| formula | space group | case | functional | remark | result | observed |
|---|---|---|---|---|---|---|
| BaTaO3 | Pm-3m | - | r²SCAN | - | atomic volume 13.7 A^3/atom | - |
| C₂₆H₁₀N₄Se₄ | P1̄ | - | r²SCAN+D3(BJ) | - | atomic volume 12.2 A^3/atom | - |
| SO2 | Aea2 | +2% uniaxial strain along [010] | G0W0+BSE | - | exciton binding energy (lowest direct state) 4.155 eV; E_opt (first bright exciton) 3.518 eV; BSE refractive index at 589 nm 1.509 | SO2 (Aea2): refractive index = 1.48 (film, at 670 nm, 85 K, two-angle laser interferometry) |
| Al₂In₃N₄As | Imm2 | - | GAM | - | density of states N(E) averaged over approximately E_F ± 0.2 eV 0.085 states/eV per atom | - |
| Nb₃WCo₈Al₄ intermetallic | Pm3̄m | - | r²SCAN | - | density of states N(E) averaged over approximately E_F ± 0.4 eV 0.200 states/eV per atom; spin polarization near E_F 90.25 %; maximum site-projected spin moment 1.231 Bohr magnetons | - |
| cadmium zinc sulfide (Cd₄ZnS₅) | R3m | +0.8% biaxial strain in the (0001) plane | PET-MAD-S 1.6 (machine-learned potential) | - | atomic volume 24.4 A^3/atom | - |
| RhCo6Al | P-6m2 | - | optB86b-vdW | doubtful: it includes the strain energy of another functional's geometry | formation energy from the elements -0.08 eV per atom | - |
| SrNa₄Te₂F₂ | P4/mmm | at 2 GPa | optB88-vdW | doubtful: the gap is so narrow that the bands may be crossed or inverted | theoretical lowest direct band-gap energy E_dir 0.276 eV | - |
| strontium fluoride (SrF₂) | P4/nmm | - | AFQMC | - | cohesive energy of the solid 5.258 eV per atom | SrF2 (fluorite, Fm-3m): cohesive energy = 5.29 eV per atom |
| Li₂MgGeS₄ | I4̄2m | - | r²SCAN | - | atomic volume 20.7 A^3/atom | - |
| MgCdY₆In₄ intermetallic | P4/mmm | - | r²SCAN | - | lowest Γ-point phonon frequency excluding acoustic modes (imaginary reported as negative) 41.04 cm^-1 | - |
| Ag₄AlGa intermetallic | Pmc2₁ | - | HSEsol | - | density of states N(E) averaged over approximately E_F ± 0.4 eV 0.196 states/eV per atom | - |
| Ba3In2As2P2 | Cm | +0.75% biaxial strain in the (001) plane | HSE06 | - | theoretical band gap 0.79 eV | - |
| Ga4Al2As3Sb3 | P3m1 | +3% biaxial strain in the (0001) plane | r²SCAN | - | strain-induced change in total energy 18.56 meV per atom; average of the two in-plane principal stresses (tension taken as positive) 3.664 GPa | - |
| PuRh₃ intermetallic | Pm3̄m | - | r²SCAN-L | doubtful | formation energy from the elements -0.12 eV per atom | formation enthalpy = -198 kJ/mol (298 K, Knudsen effusion mass spectrometry) |
| yttrium tungsten oxide (Y₆WO₁₂) | R3̄ | +2% uniaxial strain along [0001] | HSE06+BSE | - | exciton binding energy (lowest direct state) 1.126 eV; E_opt (first bright exciton) 4.078 eV; BSE refractive index at 589 nm 2.156 | - |
| TaMoS₂Se₂ | P6̄m2 | +1.6% biaxial strain in the (0001) plane, other dimensions held | rVV10 | - | density of states N(E) averaged over approximately E_F ± 0.2 eV 0.482 states/eV per atom | - |
| GaAgSTe | R3m | - | rev-vdW-DF2 | - | atomic volume 24.1 A^3/atom | - |
| Zn₃Lu₄Ga intermetallic | P4/mmm | on the lattice of Mg3Lu4Ga | PBEsol | - | density of states N(E) averaged over approximately E_F ± 0.2 eV 0.715 states/eV per atom | - |
| TaIr2 | Cmmm | -4.5% uniaxial strain along [100] | PET-OMat-S (machine-learned potential) | - | strain-induced change in total energy 29.41 meV per atom; uniaxial normal stress (compression negative) -13.62 GPa | - |
| L12 SnPd₃ | Pm3̄m | -3% biaxial strain in the (001) plane | LDA (VWN) | - | theoretical band gap 0.00 eV | - |
| B2 GaCo | - | -0.75% biaxial strain in the (111) plane | PBEsol+DMFT | - | largest long-lived d-shell local moment in the paramagnetic state 0.206 Bohr magnetons; largest instantaneous d-shell magnetic moment 1.366 Bohr magnetons; ratio of the quasiparticle effective mass to the band mass 1.470 | - |
| Ta₂W₃Ti₂ intermetallic | R3̄m | - | optB88-vdW | - | density of states N(E) averaged over approximately E_F ± 0.2 eV 1.218 states/eV per atom | - |
| magnesium cadmium zinc oxide (MgCdZn₄O₆) | P3 | +3% biaxial strain in the (0001) plane, other dimensions held | HSE06 | doubtful: two programs disagree under PBEsol | strain-induced change in total energy 19.98 meV per atom | - |
| Zn₄Rh₈CdMgSi₂ | I4/mmm | - | mTASK | - | theoretical band gap 0.00 eV | - |
| C₁₂H₁₄N₄O₆Zn | P1̄ | at 1 GPa | r²SCAN+D3(BJ) | without LO-TO splitting | highest optical phonon frequency at Γ 3426 cm^-1 | - |
| scandium indium oxide (ScInO₃) | Pmn2₁ | - | HSE06 | - | theoretical lowest direct band-gap energy E_dir 4.098 eV | - |
| Ta3ReS6Se2 | Imm2 | -1.5% biaxial strain in the (010) plane | rVV10 | - | density of states N(E) averaged over approximately E_F ± 0.4 eV 0.363 states/eV per atom; strain-induced change in total energy 6.632 meV per atom; average of the two in-plane principal stresses (tension taken as positive) -3.558 GPa | - |
| Bi2RuFeO6 | R-3m | - | AM05 | - | density of states N(E) averaged over approximately E_F ± 0.2 eV 0.362 states/eV per atom; spin polarization near E_F -92.90 %; maximum site-projected spin moment 3.719 Bohr magnetons | - |
| magnesium cadmium sulfide (MgCd₆S₇) | R3m | - | PET-OMAD-S (machine-learned potential) | without LO-TO splitting | highest optical phonon frequency at Γ 361 cm^-1 | - |
| CoAgSn6 | R-3 | - | LDA | - | atomic volume 23.1 A^3/atom | - |
| LiNbRhIn intermetallic | F4̄3m | on the lattice of LiNbRhAl | r²SCAN | - | theoretical band gap 0.73 eV | - |